Simulation summary

Sb4SeTe5 (space group R-3m) / PET-OMat-S+D3(BJ) (machine-learned potential) / volume: 30.6 Å^3/atom
ordered MgS0.5Se0.5 (space group P3m1, No. 156) / DFT (PBEsol) / volume: 24.3 Å^3/atom
Ga2AlAs3 (space group P3m1, No. 156) / PW91 / volume: 23.8 Å^3/atom
Sn3N4 (space group I-43d) / r2SCAN+rVV10 / volume: 14.6 Å^3/atom
PZT 50/50 (Pb2ZrTiO6) (space group I4mm, No. 107) / DFT (PBE) / volume: 14.2 Å^3/atom
Ge7Si3 (space group Imm2) / DFT (PBEsol) / volume: 22.0 Å^3/atom
ordered AlP0.2As0.8 (space group I-4, No. 82) / DFT (PBE) / volume: 23.1 Å^3/atom
ordered VSi0.5Ge1.5 (space group Amm2, No. 38) / DFT (PBE) / volume: 14.4 Å^3/atom
ZrTaTi2Si4 (space group Pmmm), at 8 GPa / PET-OMat-S (machine-learned potential) / volume: 15.1 Å^3/atom
ordered SnS1.75Se0.25 (space group P3m1, No. 156), +1.5% axial strain in the [0001] direction / PET-OMat-S+D3(BJ) (machine-learned potential) / volume: 23.4 Å^3/atom
HfSSe (space group P2_1/m, No. 11), +1.6% axial strain in the [001] direction / PBE+D3(BJ) / volume: 23.3 Å^3/atom
LaInN2 (space group P4/mmm) / r2SCAN meta-GGA / volume: 16.0 Å^3/atom
sodium orthovanadate (Na3VO4) (space group I-42m, No. 121), +0.8% (001) biaxial strain / DFT (PBEsol) / volume: 14.9 Å^3/atom
ordered In0.5Al0.5N (space group P3m1, No. 156) / DFT (PBEsol) / volume: 12.9 Å^3/atom
GaAl2As2Sb (space group P3m1, No. 156) / DFT (PBEsol) / volume: 24.9 Å^3/atom
CuAl (space group Pm-3m, No. 221) / DFT (PBE) / volume: 13.4 Å^3/atom [experimental value: CuAl (C2/m): volume = 14.03 Å³/atom (diffraction)]